Simulation summary

According to r²SCAN+D3(BJ), AgRbK2OI2 in I4mm (remark: without LO-TO splitting) has a highest-frequency Γ mode without LO–TO splitting of 477 1/cm.
Experiment gives unstrained CsPbCO3F (P-6m2) a highest zone-centre phonon of 1407 cm⁻¹ (vibrational spectroscopy). At the HSE06 level, hexagonal CsPbCO3F in #187 (biaxially strained by +0.5% in the (0001) plane) (remark: without LO-TO splitting) shows a highest-frequency Γ mode without LO–TO splitting of 1464 1/cm.
According to SevenNet-0 (machine-learned potential), CrB-type YGe (strained +1.2% in shear between [010] and [100]) (remark: without LO-TO splitting) has a highest-frequency Γ mode without LO–TO splitting of 155 1/cm.
At the HSE06 level, tetragonal CuAg2In in #139 (remark: without LO-TO splitting) shows a highest-frequency Γ mode without LO–TO splitting of 158 1/cm.
According to PBEsol, tetragonal AgNi2AlO4 in #121 (biaxially strained by +2.4% in the (110) plane) (remark: doubtful: the cells may differ in a second way, such as a distortion that only some of them made, so their differences needn't come from the stated change; without LO-TO splitting) has a highest-frequency Γ mode without LO–TO splitting of 692 1/cm.
At the PET-OMat-S (machine-learned potential) level, tetragonal CdHg2Zn2Se5 in #119 (remark: without LO-TO splitting) shows a highest-frequency Γ mode without LO–TO splitting of 201 1/cm.
According to MACE-MPA-0 (machine-learned potential), cubic Cs2KRhH6 in #225 (remark: without LO-TO splitting) has a highest-frequency Γ mode without LO–TO splitting of 1779 1/cm.
According to r2SCAN, tetragonal BaSr3Cl4F4 in #107 (remark: without LO-TO splitting) has a highest-frequency Γ mode without LO–TO splitting of 268 1/cm.
Experiment gives SrO2 (I4/mmm) at ambient pressure a highest zone-centre phonon of 865 cm⁻¹ (powder, Raman). At the PBEsol level, monoclinic strontium peroxide (SrO2) in #15 (external pressure of 2.5 GPa) (remark: without LO-TO splitting) shows a highest-frequency Γ mode without LO–TO splitting of 904 1/cm.
At the rVV10 level, Al2S2IBr in Cm (+1.2% shear strain between [010] and [100]) (remark: without LO-TO splitting) shows a highest-frequency Γ mode without LO–TO splitting of 462 1/cm.
At the PBEsol level, Ba2CaAu in P4/mmm (remark: without LO-TO splitting) shows a highest-frequency Γ mode without LO–TO splitting of 110 1/cm.
According to MACE-MPA-0 (machine-learned potential), W5Ru3 in P4/mmm (remark: without LO-TO splitting) has a highest-frequency Γ mode without LO–TO splitting of 193 1/cm.
According to PBEsol, hexagonal VIr3 in #194 (remark: without LO-TO splitting) has a highest-frequency Γ mode without LO–TO splitting of 242 1/cm.
According to MACE-MPA-0 (machine-learned potential), tetragonal Mo2IrRh in #139 (remark: without LO-TO splitting) has a highest-frequency Γ mode without LO–TO splitting of 179 1/cm.
At the PBEsol level, hexagonal RbAcSe2 in #194 (remark: without LO-TO splitting) shows a highest-frequency Γ mode without LO–TO splitting of 166 1/cm.
According to r²SCAN+D3(BJ), monoclinic AsNS2F6 in #12 (external pressure of 1 GPa) (remark: without LO-TO splitting) has a highest-frequency Γ mode without LO–TO splitting of 1558 1/cm.